Ta10MoW (C2/m), -0.75% biaxial strain in the (001) plane by EAM (force field) (remark: without LO-TO splitting) -> top zone-centre optical mode 205 cm⁻¹
monoclinic ordered Al$_{0.25}$Ga$_{0.75}$Se (C2) by SevenNet-0 (machine-learned potential) (remark: without LO-TO splitting) -> top zone-centre optical mode 356 cm⁻¹
Pb2GeSn (Pmm2), at 1.5 GPa by PBEsol (remark: without LO-TO splitting) -> top zone-centre optical mode 203 cm⁻¹
Cu2SiO4 (I-42d) by PBEsol (remark: doubtful; without LO-TO splitting) -> top zone-centre optical mode 846 cm⁻¹
Y3ScO (Pm-3m) by WC (remark: without LO-TO splitting) -> top zone-centre optical mode 327 cm⁻¹
rock-salt ScN (Fm$\bar{3}$m), (110) in-plane biaxial strain of +3% by PBEsol (remark: without LO-TO splitting) -> top zone-centre optical mode 287 cm⁻¹ [lab value: ScN (Fm-3m): highest zone-centre phonon 340.7 cm⁻¹ (film, spectroscopic ellipsometry)]
orthorhombic SrAu$_2$GeSn (Imm2) by PET-OMat-S (machine-learned potential) (remark: without LO-TO splitting) -> top zone-centre optical mode 197 cm⁻¹
orthorhombic ordered Mg$_{0.2}$Zn$_{0.8}$Se$_{0.2}$Te$_{0.8}$ (Imm2) by r2SCAN (remark: without LO-TO splitting) -> top zone-centre optical mode 304 cm⁻¹
rhombohedral ordered InP$_{0.25}$Sb$_{0.75}$ (R3m) by HSE06 (remark: without LO-TO splitting) -> top zone-centre optical mode 304 cm⁻¹
GeH3Cl (Cmc21), at 6 GPa by PET-OMat-S+D3(BJ) (machine-learned potential) (remark: without LO-TO splitting) -> top zone-centre optical mode 2224 cm⁻¹
orthorhombic FeAl (Imma), at p = 4 GPa by PBEsol (remark: without LO-TO splitting) -> top zone-centre optical mode 421 cm⁻¹
orthorhombic NbTiC (Pmmn) by PET-MAD-S 1.6 (machine-learned potential) (remark: without LO-TO splitting) -> top zone-centre optical mode 637 cm⁻¹